DFT results

InGa$_{3}$P$_{3}$Sb (Pm, no. 6), +6.75% shear, axes [010] and [100] by HSE → computed band gap 0.44 eV
CdI$_{2}$ (R$\bar{3}$m, no. 166) by r2SCAN+rVV10 → computed band gap 2.47 eV [experiment: CdI2 (P63mc): band gap = 3.47 eV (an indirect gap, at an unstated temperature, from the absorption edge)]
SiC (P$\bar{4}$m2, no. 115) by r²SCAN → computed band gap 0.00 eV [experiment: SiC (3C): band gap = 2.3 eV (indirect; same value listed for 0 K and room temperature)]
NiSi2 (P4/mmm) by r2SCAN+SOC → computed band gap 0.00 eV
ScInSe$_{2}$ (P6$_{3}$/mmc, no. 194) by r²SCAN → computed band gap 0.37 eV
CaPbWO6 (P312), on the lattice of SrPbWO6 by HSE → computed band gap 2.81 eV
As$_{4}$Se$_{3}$O$_{4}$ (Amm2, no. 38) by HSE03 → computed band gap 0.00 eV
Ga$_{4}$AlAs$_{3}$N$_{2}$ (C2, no. 5), under 16 GPa by HISS → computed band gap 1.84 eV
AgInTeSe (I2$_{1}$2$_{1}$2$_{1}$, no. 24) by GGA-PBEsol → computed band gap 0.00 eV
LiAgSe (F$\bar{4}$3m, no. 216) by SCAN0 → computed band gap 1.75 eV
CuGa$_{3}$As$_{2}$Se$_{2}$ (P$\bar{4}$m2, no. 115) by N12-SX → computed band gap 1.02 eV
BaPt$_{2}$Zn$_{2}$ (I4/mmm, no. 139) by HISS → computed band gap 0.00 eV
Al$_{3}$GaC$_{2}$O$_{2}$ (Fmm2, no. 42), under uniaxial strain of +1.6% in the [010] direction, other dimensions fixed by HISS → computed band gap 2.52 eV
CaRuGa$_{2}$ (P4/mmm, no. 123) by HSE12+SOC → computed band gap 0.00 eV
ordered In$_{0.8}$Ga$_{0.2}$Sb (I$\bar{4}$, no. 82) by HSE → computed band gap 0.32 eV [experiment: In0.8Ga0.2Sb (alloy, F-43m): band gap = 0.23 eV (polycrystal, 300 K, electrical and optical)]
tetragonal CsAgCl$_{2}$ by LAK → computed band gap 3.01 eV [experiment: CsAgCl2 (Cmcm): optical gap = 4.38 eV (powder, indirect, microcrystals grown with NaCl additive (Na/Ag = 0.5), Tauc plot)]
Ca$_{4}$NPTe (Cmcm, no. 63), cell parameters taken from Ca$_{4}$NAsTe by HISS → computed band gap 1.97 eV
MoNi$_{5}$ (P$\bar{6}$2m, no. 189) by vdW-DF-cx → computed band gap 0.00 eV
Al2AsSb (P-4m2), -1.5% uniaxial strain along [110], other dimensions held by DD-PBE0 → computed band gap 1.12 eV
Mg$_{2}$Cd$_{3}$HgSe$_{6}$ (P3m1, no. 156) by TPSS → computed band gap 0.64 eV
Lu$_{2}$AuZn (Pm, no. 6), cell parameters taken from Y$_{2}$AuZn by HSE → computed band gap 0.00 eV
Cs$_{2}$GeP$_{2}$ (Ibam, no. 72) by GGA-PBEsol → computed band gap 1.08 eV
Ga$_{2}$Te$_{3}$ (P2$_{1}$/m, no. 11) by HSE → computed band gap 0.55 eV [experiment: Ga2Te3 (sphalerite, F-43m): band gap = 1.35 eV (298 K)]
AgBiSF$_{2}$ (Cmcm, no. 63) by evGW@r2SCAN → computed band gap 4.18 eV
tetragonal PbTiO$_{3}$ (P4mm, no. 99) by DD-r2SCANH → computed band gap 3.48 eV
Mg$_{2}$Pb$_{3}$S$_{3}$Se$_{2}$ (R$\bar{3}$m, no. 166) by HSE → computed band gap 1.04 eV
HgBe$_{3}$S$_{2}$Se$_{2}$ (Pmm2, no. 25), (001) biaxial strain, ε$_{∥}$ = +1.6%, ε$_{⊥}$ = 0 by HISS → computed band gap 2.74 eV
Mn4Zn3GaPb4 (Amm2) by HSE (remark: not the ground state) → computed band gap 0.00 eV
MgYNS (P4/mmm, no. 123) by HSE → computed band gap 1.78 eV
SnGe$_{2}$SiS$_{8}$ (P$\bar{4}$, no. 81) by HSE → computed band gap 3.65 eV
Rb$_{2}$SnCl$_{2}$Br$_{4}$ (C2/m, no. 12) by HSE → computed band gap 2.73 eV
VNb4 (R-3m), on the lattice of VMo4 by r²SCAN → computed band gap 0.00 eV